r²SCAN+U run on karrooite (magnesium dititanate) finished: volume = 11 Å³/atom; vs observed: volume 11.37 Å³/atom (diffraction)